With PBEsol, we obtain for YScAlN3 [C2/m, monoclinic] a V/N of 11 Å^3/atom. With Tersoff (force field), we obtain for orthorhombic tridymite (SiO2) [C222_1, orthorhombic] (biaxially strained by +2% in the (001) plane) a V/N of 16 Å^3/atom. In experiments on unstrained SiO2 (C2221), the volume is 15.08 Å³/atom (diffraction). With PBE+D3(BJ), we obtain for Ga3AlP2As2 [Cm, monoclinic] (uniaxial strain ε = -1.5% along [001]) a V/N of 22 Å^3/atom. With r2SCAN, we obtain for fcc Ir [Fm-3m] a V/N of 14 Å^3/atom. When it is measured, the volume is 14.15 Å³/atom (diffraction).